1. orthorhombic strontium calcium zirconium oxide (SrCaZr2O6) (space group Imm2, #44): SevenNet-l3i5 (machine-learned potential) (remark: without LO-TO splitting) highest Γ-point phonon frequency 767 1/cm
2. rhombohedral In2GaBSb4 (space group R3m, #160): PET-OMat-S (machine-learned potential) (remark: without LO-TO splitting) highest Γ-point phonon frequency 503 1/cm
3. trigonal In3GaSe3S (space group P3m1, #156): PBE+D3(BJ) (remark: without LO-TO splitting) highest Γ-point phonon frequency 272 1/cm
4. orthorhombic hafnium titanium oxide (Hf3TiO8) (space group Amm2, #38), in the unit cell of Hf3ZrO8: DFT (PBEsol) (remark: without LO-TO splitting) highest Γ-point phonon frequency 705 1/cm
5. rhombohedral ZnGeN2 (space group R3m, #160): PBE+D3(BJ) (remark: without LO-TO splitting) highest Γ-point phonon frequency 742 1/cm [expt.: ZnGeN2 (Pna21): highest zone-centre phonon = 785.9 cm⁻¹ (single crystal, polarized micro-Raman)]
6. YLuO3 (space group P21/m): DFT (PBEsol) (remark: without LO-TO splitting) highest Γ-point phonon frequency 602 1/cm
7. rhombohedral cesium hafnium zirconium iodide (Cs4HfZrI12) (space group R-3m, #166): DFT (PBEsol) (remark: without LO-TO splitting) highest Γ-point phonon frequency 198 1/cm
8. hexagonal intermetallic ScTi6V (space group P-6m2, #187): PET-OMAD-S (machine-learned potential) (remark: without LO-TO splitting) highest Γ-point phonon frequency 286 1/cm
9. alpha-cristobalite SiO2, +2% uniaxial strain parallel to [001]: non-SCC DFTB (tight binding) (remark: without LO-TO splitting) highest Γ-point phonon frequency 1187 1/cm [expt.: unstrained SiO2 (P41212): highest zone-centre phonon = 1196 cm⁻¹ (powder, infrared spectroscopy)]
10. Pb3SSe2 (space group P-3m1): DFT (PBEsol) (remark: without LO-TO splitting) highest Γ-point phonon frequency 125 1/cm
11. WSSe (space group R3m), +1.5% biaxial strain in the (0001) plane: PBE+D3(BJ) (remark: without LO-TO splitting) highest Γ-point phonon frequency 411 1/cm [expt.: WSSe (Janus 2H-type monolayer, P3m1): highest zone-centre phonon = 420 cm⁻¹ (monolayer, 298 K, Raman)]
12. orthorhombic tantalum hafnium vanadium silicide (Ta3Hf4VSi8) (space group Pmm2, #25): PET-OMat-S (machine-learned potential) (remark: without LO-TO splitting) highest Γ-point phonon frequency 386 1/cm
13. zinc oxide (ZnO), +1.2% uniaxial strain parallel to [0001]: Tersoff (force field) (remark: without LO-TO splitting) highest Γ-point phonon frequency 660 1/cm [expt.: ZnO (P63mc): highest zone-centre phonon = 552 cm⁻¹ (the silent B1 mode, at 10 K, by inelastic neutron scattering, on a single crystal)]
14. cubic potassium tantalum bismuth oxide (K2TaBiO6) (space group Fm-3m, #225): r2SCAN+D3(BJ)-ATM (remark: without LO-TO splitting) highest Γ-point phonon frequency 848 1/cm
15. rhombohedral Sb2Se2Te (space group R-3m, #166), +3% equibiaxial strain in (0001), other strain components zero: PET-OMAD-S+D3(BJ) (machine-learned potential) (remark: without LO-TO splitting) highest Γ-point phonon frequency 174 1/cm
16. Y6ScGaN8 (space group C2/m): SevenNet-l3i5 (machine-learned potential) (remark: without LO-TO splitting) highest Γ-point phonon frequency 578 1/cm
17. cubic magnesium hafnium nitride (Mg4HfN4) (space group P-43m, #215): DFT (PBE) (remark: without LO-TO splitting) highest Γ-point phonon frequency 658 1/cm
18. triclinic lithium gallium molybdenum oxide (LiGaMo2O8) (space group P-1, #2): DFT (PBEsol) (remark: without LO-TO splitting) highest Γ-point phonon frequency 975 1/cm
19. hexagonal intermetallic Co2NiAl (space group P-6m2, #187): EAM (force field) (remark: doubtful: it relaxed to a cell whose proportions differ from the given one's by over 8%; without LO-TO splitting) highest Γ-point phonon frequency 316 1/cm
20. 2H-SiC, ε_biax = -1.5% in the (0001) plane: DFT (PBE) (remark: without LO-TO splitting) highest Γ-point phonon frequency 830 1/cm [expt.: unstrained SiC (3-layer polytype, F-43m): highest zone-centre phonon = 795 cm⁻¹ (Raman)]
21. rhombohedral scandium gallium nitride (ScGaN2) (space group R-3m, #166), in the unit cell of ScInN2: DFT (PBE) (remark: without LO-TO splitting) highest Γ-point phonon frequency 510 1/cm
22. orthorhombic Al4P3N (space group Amm2, #38): GFN1-xTB (tight binding) (remark: without LO-TO splitting) highest Γ-point phonon frequency 434 1/cm
23. tetragonal silver indium sulfide (AgInS2) (space group I-42d, #122), in the unit cell of AgInSe2: DFT (PBE) (remark: without LO-TO splitting) highest Γ-point phonon frequency 256 1/cm
24. orthorhombic CuGaSeTe (space group I2_12_12_1, #24), ε_biax = +2% in the (001) plane: DFT-LDA (remark: without LO-TO splitting) highest Γ-point phonon frequency 222 1/cm
25. Na2PtH6 (space group Fm-3m): DFT (PBEsol) (remark: without LO-TO splitting) highest Γ-point phonon frequency 2116 1/cm
26. orthorhombic HfZrGe2O8 (space group Pmmm, #47): MACE-MPA-0 (machine-learned potential) (remark: without LO-TO splitting) highest Γ-point phonon frequency 843 1/cm
27. monoclinic SnGeO3 (space group Cm, #8): MACE-MPA-0 (machine-learned potential) (remark: without LO-TO splitting) highest Γ-point phonon frequency 823 1/cm
28. monoclinic yttrium scandium aluminum nitride (YScAl2N4) (space group C2/m, #12): DFT (PBEsol) (remark: without LO-TO splitting) highest Γ-point phonon frequency 665 1/cm
29. cuprite Cu2O, +2.4% equibiaxial strain in (001), other strain components zero: CHGNet 0.3.0 (machine-learned potential) (remark: without LO-TO splitting) highest Γ-point phonon frequency 445 1/cm [expt.: unstrained Cu2O (Pn-3m): highest zone-centre phonon = 79 meV (Γ4- (Γ15-) mode)]
30. Li6BiAs (space group P4/mmm): DFT-LDA (remark: without LO-TO splitting) highest Γ-point phonon frequency 434 1/cm
31. tetragonal intermetallic AgCuIn4 (space group I422, #97): DFT (PBE) (remark: without LO-TO splitting) highest Γ-point phonon frequency 181 1/cm
32. TiSe2, sheet, +1.5% biaxial strain in its plane: PET-MAD-S 1.6 (machine-learned potential) (remark: without LO-TO splitting) highest Γ-point phonon frequency 303 1/cm